[PET-OMAD-S (machine-learned potential)] cubic Mg-Lu-Y-Al compound MgLuYAl [F-43m]: compression modulus = 57 GPa
[r²SCAN+SOC] hexagonal Ti-Ir compound TiIr3 [P63/mmc]: cell volume per atom = 14 A^3/atom; vs lab value: TiIr3 (Pm-3m): volume = 14.36 Å³/atom (diffraction)
[r²SCAN] tetragonal zinc indium oxide Zn3InO4 [I-42m]: electronic DOS in a window of about ±0.2 eV centered on the Fermi energy = 0.132 states/eV per atom
[GGA-PBEsol] orthorhombic tantalum vanadium iridium oxide TaVIr2O8 [Immm], -1% (001) biaxial strain (remark: without LO-TO splitting): top zone-centre optical mode = 830 cm⁻¹
[r²SCAN] monoclinic CGe3Pb2 [Cm], external pressure of 2 GPa: lowest optical-branch frequency at the BZ center (negative for an imaginary mode) = 41.20 cm⁻¹
[WC] Ti2ZnN [Cmcm]: electronic DOS in a window of about ±0.4 eV centered on the Fermi energy = 0.546 states/eV per atom
[r²SCAN] tetragonal Ti-Pt compound Ti2Pt [I4/mmm]: cell volume per atom = 16 A^3/atom
[RS-DDH] trigonal scandium copper gallium oxide ScCu2GaO4 [P-3m1], under biaxial strain of +2.25% in the (0001) plane, other dimensions fixed: computed smallest valence-to-conduction band gap at the same k-point = 3.309 eV